Computed values

K2Na2SiO4 (C2/m) was studied in r2SCAN, where its average electron effective mass equals 0.42 m₀. Within GAM, tetragonal Cu₂InGaS₄ (copper indium gallium sulfide) (No. 82) ([001]–[110] shear strain: +3.6%) is found to have an E_strain of 3.638 meV per atom and a tangential stress of 1.486 GPa. hexagonal W₃N (tungsten nitride) (No. 182) was studied in rev-vdW-DF2, where its density of electronic states g(E) within roughly 0.2 eV on either side of the Fermi level equals 0.542 states/eV per atom. Within HSE06, rhombohedral In₂O₃ (indium oxide) (No. 160) is found to have a theoretical bandgap energy of 2.01 eV. In the lab, In2O3 (Ia-3) shows a band gap of 2.6 eV. Within r²SCAN+rVV10, hexagonal KInGe (potassium indium germanide) (No. 187) is found to have a formation energy per atom of -0.22 eV/atom. Within LDA, orthorhombic Cu₂ZnSiS₂Se₂ (No. 42) ((001) biaxial strain, ε = -3%) is found to have a theoretical smallest direct gap of 0.963 eV. Mg2In2I3BrCl2 (Fmmm) was studied in MS2, where its average electron effective mass equals 0.29 m₀. cubic ZrRuSe (zirconium ruthenium selenide) (No. 216) (in the ZrRuTe lattice) was studied in SCAN, where its density of electronic states g(E) within roughly 0.2 eV on either side of the Fermi level equals 0.231 states/eV per atom and its ⟨v_F⟩ equals 2.340 10⁵ m/s. Within HSE06, tetragonal MgZr₂Si (magnesium zirconium silicide) (No. 123) is found to have a c13 of 84.32 GPa, a c33 of 127.8 GPa, a c44 of 89.11 GPa, a ν_VRH of 0.288, a polycrystalline longitudinal sound velocity of 5.760 km/s and a transverse sound velocity v_t of the polycrystalline aggregate of 3.143 km/s. monoclinic SiC (No. 12) (-1.2% [100] uniaxial strain) was studied in GFN1-xTB (tight binding), where its theoretical bandgap energy equals 0.73 eV. Experimentally, unstrained SiC (6H, P63mc) has a band gap of 3.0 eV (UV-Vis-NIR transmission). Within MACE-MPA-0 (machine-learned potential), orthorhombic Zr₃MoSi₂ (zirconium molybdenum silicide) (No. 42) is found to have a lowest optical phonon frequency at Γ (imaginary shown as negative) of 35.12 cm-1. Within EAM (force field), TiPt2 (Cmcm) (remark: without LO-TO splitting) is found to have a highest Γ-point phonon frequency of 261 cm-1. Within HSE06, tetragonal SrHfO3 (I4/mcm) is found to have a theoretical bandgap energy of 5.72 eV. In experiments on SrHfO3 (cubic perovskite, Pm-3m), the band gap is 6.1 eV. rhombohedral LuAgSeTe (No. 166) was studied in rMS-RPBEl, where its average volume per atom equals 26.4 Å³/atom. Within HISS, tetragonal MgAg₂SiSe₄ (No. 121) is found to have an average electron effective mass of 0.19 m₀. Lu3ScS3O4 (Amm2) was studied in HSE06, where its formation energy per atom equals -2.96 eV/atom. Within PBEsol, tetragonal Ba₃Ga₂O₆ (barium gallium oxide) (No. 139) is found to have a K_0 of 108 GPa. MgAgAs-type ErPtSb was studied in PET-OMat-S (machine-learned potential), where its average volume per atom equals 23.7 Å³/atom. Within mBJ, ZnIn2SnN4 (I-42m) is found to have a theoretical smallest direct gap of 0.873 eV. Within HSE06, monoclinic BaHfAs₂O₈ (No. 12) is found to have a theoretical smallest direct gap of 6.156 eV. Within PBEsol, Ba4Pb2BiAsSb2 (Pm) (on the lattice of Ba4Hg2BiAsSb2) is found to have a density of electronic states g(E) within roughly 0.2 eV on either side of the Fermi level of 0.262 states/eV per atom. monoclinic Ge₂TiF₈ (No. 12) was studied in HSE06, where its theoretical bandgap energy equals 3.81 eV. tetragonal intermetallic NbW₃ (No. 123) was studied in WC, where its density of electronic states g(E) within roughly 0.2 eV on either side of the Fermi level equals 0.390 states/eV per atom and its ⟨v_F⟩ equals 7.806 10⁵ m/s. Within PBEsol, orthorhombic intermetallic Nb₆VAl (No. 65) is found to have a Θ_D (elastic) of 324.5 K.